formula; space group; system; method; remark; result; measured
CsScMo2O8; P-3m1; no spin; DFT-r2SCAN; -; ΔEf -2.59 eV per atom; -
Cs2ZrF6 (cesium hexafluorozirconate); Pn-3m; -; DFT-PBE; -; "volumetric mass density 2.30 g/cm^3; energy relative to competing phases 76 meV/atom; E_coh 4.97 eV per atom"; -
rubidium lutetium cadmium fluoride (RbLuCdF6); P-3; -; DFT-r2SCAN; -; "volumetric mass density 6.09 g/cm^3; energy relative to competing phases 128 meV/atom; E_coh 4.62 eV per atom"; -
NaPS3; P21/m; -; DFT-r2SCAN; -; computed lowest direct bandgap 2.44 eV; -
zinc manganese iron oxide (ZnMn4Fe2O7); C2; -; r²SCAN+U; -; computed E_gap 1.50 eV; -
BaGa2SiS6; P1; -; DFT-PBE; -; cell volume per atom 23.9 Å^3/atom; -
Ra3BaCo4O12; Pmm2; -; DFT-r2SCAN; -; "volumetric mass density 7.58 g/cm^3; energy relative to competing phases -7 meV/atom; E_coh 4.98 eV per atom; electronic DOS g(EF) 0.37 per eV per atom"; -
MgCu2-type GdCo2; -; -; DFT-r2SCAN; -; average volume change per H atom added 3.0 Å^3; -
Rb3CoO3(O2); P21/m; -; r²SCAN+U; -; ΔEf -1.22 eV per atom; -
potassium iron zirconium selenide (KFeZr2Se5); P21/m; -; DFT-r2SCAN; -; "highest magnetic moment on any atom 3.06 μ_B; volume magnetization μ0M 0.00 T; energy of the lowest non-ferromagnetic order relative to the ferromagnetic state -1 meV per magnetic atom"; -
Mo2GaC MAX phase; P63/mmc; compare: mixture; DFT-PBEsol; -; "volume calculated with the PBEsol functional 13.01 Å^3/atom; PBEsol formation enthalpy ΔHf at 0 K -0.188 eV per atom"; -
intermetallic CsKPt; P63/mmc; -; r²SCAN+rVV10; -; ΔEf -0.03 eV per atom; -
RbXeBr3; P213; -; r²SCAN+rVV10; -; "volumetric mass density 3.61 g/cm^3; energy relative to competing phases 144 meV/atom; E_coh 1.80 eV per atom"; -
intermetallic WMoNi2Ir2; P21/m; -; DFT (LDA); -; magnetic moment 0.00 μB per atom; -
strontium niobium molybdenum oxide (Sr2NbMoO6); P63/mmc; -; r²SCAN+rVV10; -; "volumetric mass density 5.84 g/cm^3; energy relative to competing phases 43 meV/atom; E_coh 6.31 eV per atom"; -
intermetallic TmPdGa2; Cmcm; -; DFT-PBE; -; cell volume per atom 18.3 Å^3/atom; volume = 17.85 Å³/atom (diffraction)
samarium palladium oxide (SmPd2O4); I41/a; -; DFT-PBE; 4f moments left out; magnetic moment 0.00 μB per atom; -
rubidium manganese chloride (Rb2MnCl5); P4/mmm; transition: Néel; r²SCAN linear response, Monte Carlo; -; Néel point calculated by the linear-response method 79 K; -
intermetallic YHg2; I4/mmm; -; DFT-r2SCAN; -; ΔEf -0.42 eV per atom; -
zirconium chloride (Zr2Cl); R-3m; -; r²SCAN+rVV10; -; magnetic moment 0.00 μB per atom; -
potassium lithium sulfide (KLiS); P4/nmm; -; derived from G0W0 with the Bethe-Salpeter equation (from r²SCAN); -; computed absolute deviation of the optical gap from 5.2 eV 0.35 eV; -
Co5Ga3; Immm; -; DFT-r2SCAN; the magnetic order is undecided; "highest magnetic moment on any atom 1.94 μ_B; volume magnetization μ0M 0.65 T; magnitude of the spin polarisation P at the Fermi energy 52 %; energy of the lowest non-ferromagnetic order relative to the ferromagnetic state -2 meV per magnetic atom"; -
RhO(OH) (rhodium oxyhydroxide); Pca21; -; r²SCAN+D4; -; ΔEf -1.04 eV per atom; -
europium rhenium boride (EuRe2B6); Cmmm; -; DFT-PBE; -; "shear modulus 157 GPa; elastic modulus 384 GPa"; -
barium calcium magnesium telluride (BaCaMgTe3); Cmcm; -; HSEsol; -; computed E_gap 2.07 eV; -
ZrCr2H4; I41/a; -; DFT-r2SCAN; -; "highest magnetic moment on any atom 2.52 μ_B; volume magnetization μ0M 0.00 T; magnitude of the spin polarisation P at the Fermi energy 0.0 %; energy of the lowest non-ferromagnetic order relative to the ferromagnetic state -279 meV per magnetic atom"; -
Ga3AsSe3; Cm; -; DD-r²SCANH with spin-orbit coupling; -; computed E_gap 1.50 eV; Ga2.25As0.75Se2.25 (alloy, sphalerite, F-43m): band gap = 1.7 eV (conductivity and Hall vs temperature)
RbBaMg3As3; P4/nmm; -; r²SCAN+rVV10; -; cell volume per atom 26.4 Å^3/atom; -
CuAu-ordered copper indium telluride; P-4m2; -; DFT-r2SCAN; -; "shear modulus 22 GPa; elastic modulus 57 GPa"; CuInTe2 (chalcopyrite, I-42d): Young's modulus = 64 GPa (ultrasound)
Nb3Mn8Al; P3m1; -; DFT-r2SCAN; -; ΔEf -0.07 eV per atom; -
intermetallic MoAuAl; P4122; -; DFT-r2SCAN; -; computed E_gap 0.00 eV; -
intermetallic LuMnAl; P4122; -; DFT-PBE; -; magnetic moment 0.00 μB per atom; -